BN (boron nitride) (Fmm2), (010) biaxial strain, ε∥ = -3.6%, ε⊥ = 0
functional: DFT-LDA
theoretical smallest direct gap: 4.721 eV
expt.: BN (hexagonal (layered), P63/mmc): smallest direct gap 6.42 eV (film, 300 K, photocurrent excitation spectroscopy)

Mg6CuSn (Amm2), +1% biaxial strain in the (001) plane
functional: CHGNet 0.3.0 (machine-learned potential)
elastic strain energy: 0.436 meV atom⁻¹
⟨σ∥⟩ (tension positive): 0.311 GPa

ordered Mg0.125Hg0.875S0.75Se0.25 (P3m1)
functional: PET-MAD-S 1.6 (machine-learned potential)
formation energy: -0.4 eV per atom

OsCaBa2O6 (Fm-3m)
functional: PET-OMat-S (machine-learned potential)
mean atomic volume: 15 Å^3/atom
expt.: volume 14.60 Å³/atom (diffraction)